| compound | space group | functional | mean atomic volume [A^3/atom] | observed |
|---|---|---|---|---|
| Sr2MoO5 | Pna21 | r2SCAN | 13.8 | - |
| Dy2Eu3Si3 | No. 87 | r2SCAN | 26.4 | - |
| Ba3OSn | No. 194 | r²SCAN+rVV10 | 32.2 | Ba3OSn (Pm-3m): volume = 32.34 Å³/atom (diffraction) |
| LiMnTe2 | Pbcn | r2SCAN | 23.5 | - |